Calculated properties

SnGeSe3S, sheet by SCAN (remark: doubtful: it includes the strain energy of another functional's geometry) -> ΔE_mix vs. isostructural 2D SnGeSe₄ and 2D SnGeS₄ 0.562 meV per atom
palladium diselenide in Pa3̄, cubic, (001)-oriented surface, 12.5 Å film by DFT-PBE -> theoretical VBM–CBM gap 0.00 eV [observed: bulk PdSe2 (distorted pyrite-type orthorhombic, Pbca): band gap 0.4 eV]
As₂CaCd₂ in P3̄m1, trigonal, (112̄0)-oriented surface, 6.7 Å film by BLYP -> theoretical direct band gap 0.174 eV
CaCdO₆Sn₂ in R3, rhombohedral by DFT (r2SCAN) -> reciprocal of the direction-averaged inverse hole effective mass 2.198 m₀, ΔH_mix relative to CaSnO₃ (R3̄) and CdSnO₃ (R3̄) -4.930 meV per atom
TiMoS2Se2 in P-6m2, Br substituting for S, 1 in 8 by PBE+D3(BJ) -> length of lattice vector a 3.299 Å, unit-cell parameter c 12.31 Å, ⟨d⟩ from the doped site to its 3 NNs 2.643 Å, lattice volume change on a per-atom basis 2.460 %
As₂Ga₂InP in Imm2, orthorhombic by PET-OMat-S (machine-learned potential) -> E_f -0.31 eV atom⁻¹
Al₂GaN₃ in P6₃mc, hexagonal by DFT (LDA) -> theoretical maximum gap around the Fermi energy 3.040 eV, theoretical HOMO-LUMO energy gap ΔE_HL 3.040 eV [observed: Al2GaN3 (alloy, P63mc): band gap 4.87 eV (film, optical transmittance and reflectance)]
AgCuSn in I4/mmm, tetragonal by DFT-PBE -> lowest optical-branch frequency at the BZ center (negative for an imaginary mode) 57.76 cm⁻¹
AlCu₆Sn in Pmm2, orthorhombic, neutral copper vacancy (site 1 of 4), 32-atom cell, from the pure elements by DFT-PBE (remark: doubtful: it includes the strain energy of another functional's geometry) -> defect formation enthalpy ΔH_f 0.68 eV
AlN₂Sc in I4₁/amd, tetragonal by rev-vdW-DF2 (remark: doubtful: it includes the strain energy of another functional's geometry) -> E_f -1.67 eV atom⁻¹
CdSSeZn in P3m1, trigonal, (112̄0)-oriented surface, 8.2 Å film by revPBE -> E_vac − E_VBM 5.92 eV
Mo₃S₈W in Pmm2, orthorhombic by rev-vdW-DF2 -> volumetric mass density 5.635 g/cm^3, average distance from each atom to its closest neighbor 2.410 Å, length of lattice vector a 3.168 Å, cell parameter along the b axis 12.34 Å, unit-cell parameter c 5.488 Å, average distance from S to its 3 nearest neighbors 2.411 Å